trigonal In3GaB2As6 (No. 156); AM05 (remark: doubtful: it includes the strain energy of another functional's geometry); ΔEf: 0.12 eV/atom
SrIn2H2 (P-3m1); HSEsol; density of electronic states g(E) within roughly 0.2 eV on either side of the Fermi level: 0.035 states/eV per atom; arithmetic mean of the Voigt and Reuss shear moduli: 31.86 GPa; E_Hill: 76.12 GPa; C11: 109.5 GPa; C12: 36.67 GPa; C13: 16.11 GPa
tetragonal TaSn (No. 139); DFT-HSE06; V/N: 22.3 Å³/atom
cubic KNa2Sb (No. 225), under biaxial strain of -1.6% in the (001) plane; DFT-PBEsol; lowest optical phonon frequency at Γ (imaginary shown as negative): 88.75 1/cm; orientation-averaged phonon thermal conductivity at 300 K: 1.384 W/m-K; in-plane (⊥ c) lattice thermal conductivity at 300 K: 1.395 W/m-K; κph ∥ c at 300 K: 1.361 W/m-K; orientation-averaged phonon thermal conductivity at 300 K for isotopically pure material: 1.386 W/m-K
hexagonal KZnAs (No. 187); r²SCANh; calculated E_gap: 1.21 eV
tetragonal SrGa3Si (No. 107); DFT-PBEsol; arithmetic mean of the Voigt and Reuss shear moduli: 33.05 GPa; E_Hill: 84.14 GPa; C11: 89.69 GPa; C12: 57.32 GPa; C13: 36.26 GPa; C33: 117.2 GPa
tetragonal TiPt3 (No. 139); DFT-PBEsol; V/N: 14.9 Å³/atom [experiment: TiPt3 (P-3m1): volume = 14.61 Å³/atom (diffraction)]
rhombohedral WCu5 (No. 155); DFT (LDA); largest local spin magnetic moment μ_spin: 0.000 μ_B
orthorhombic TaNb4Mo (No. 65), under uniaxial strain of +1% in the [100] direction; DFT-r2SCAN; lattice constant a: 3.298 Å; length of lattice vector b: 13.79 Å; lattice constant c: 4.646 Å; calculated density: 10.20 g cm⁻³; ⟨dNN⟩: 2.785 Å; shortest Nb–neighbor distance in the first coordination shell: 2.759 Å
rhombohedral In3AlP3Sb (No. 160); PET-OMat-S (machine-learned potential); V/N: 27.2 Å³/atom
tetragonal MoCr8 (No. 139); DFT-HSE06; ΔEf: 0.96 eV/atom
zinc-blende CdS (F-43m), +6.75% shear strain between [001] and [110]; PBEsol+D3(BJ); calculated smallest direct gap: 0.904 eV [experiment: unstrained CdS (sphalerite, F-43m): band gap = 2.42 eV (298 K)]
MgCN2 (Pnma), at 6 GPa; DFT-HSE06; calculated E_gap: 5.76 eV
monoclinic Sc6AlGaSi4 (No. 12), under biaxial strain of +0.8% in the (001) plane; DFT-r2SCAN; V/N: 18.9 Å³/atom
monoclinic CaAuO2 (No. 12); MACE-MPA-0 (machine-learned potential); bulk modulus B: 76 GPa
rock-salt yttrium arsenide; DFT-PBEsol; bulk modulus B: 83 GPa
cubic Be4Se3O (No. 215); r²SCAN0+SOC; calculated smallest direct gap: 3.463 eV
rhombohedral BSF (No. 160); r²SCAN+rVV10; V/N: 13.5 Å³/atom
triclinic Sc3CuO6 (No. 2); DFT-r2SCAN (remark: without LO-TO splitting); top zone-centre optical mode: 682 1/cm
tetragonal TaRu2Ag (No. 119); DFT-r2SCAN (remark: doubtful); resistivity ρ at 300 K: 122.6 uOhm cm
Cu2ZnZrSe4 (I-42m); DFT-PBEsol (remark: without LO-TO splitting); top zone-centre optical mode: 262 1/cm
trigonal Ba3OTe2 (No. 164); OFR2; V/N: 33.4 Å³/atom
tetragonal GeMg4SeTe4 (No. 139), under an applied pressure of 4 GPa; DFT-r2SCAN; V/N: 23.8 Å³/atom
Ba2CuAgCd2S5 (Cm), +2.25% biaxial strain in the (001) plane; DFT-PBEsol; lowest optical phonon frequency at Γ (imaginary shown as negative): 37.13 1/cm
orthorhombic VRuPtAu (No. 47), under biaxial strain of +1.5% in the (100) plane; SOGGA; V/N: 14.5 Å³/atom
orthorhombic Nb5V (No. 65); DFT-r2SCAN; density of electronic states g(E) within roughly 0.2 eV on either side of the Fermi level: 1.525 states/eV per atom
trigonal In2GaTe2Se (No. 164); SevenNet-0 (machine-learned potential); bulk modulus B: 41 GPa
CuAu-type copper indium sulfide; LC-ωPBE; calculated E_gap: 6.21 eV [experiment: CuInS2 (I-42d): band gap = 1.5 eV (optical absorption and thermoreflectance)]
L12 TaCo3, under biaxial strain of +2.4% in the (111) plane; DFT-r2SCAN (remark: without LO-TO splitting); top zone-centre optical mode: 274 1/cm
InAl2P2Sb (I-4m2); DFT-PBEsol; bulk modulus B: 67 GPa
trigonal Sr2PbS3 (No. 164); DFT-PBEsol; C13: 40.75 GPa; C33: 87.43 GPa; C44: 45.14 GPa; ν (Hill average): 0.253; longitudinal sound speed in the polycrystalline material: 4.446 km/s; shear sound speed (polycrystalline): 2.557 km/s
tetragonal Rb2TlTaSe4 (No. 121); DD-r²SCANH; calculated E_gap: 3.77 eV